Calculated properties

tetragonal scheelite bismuth vanadium tetraoxide, +1% biaxial strain in the (001) plane by r2SCAN meta-GGA (remark: without LO-TO splitting) => highest zone-center phonon frequency 818 cm-1; vs observed: unstrained BiVO4 (C2/c): highest zone-centre phonon = 831 cm⁻¹ (295 K, Raman scattering)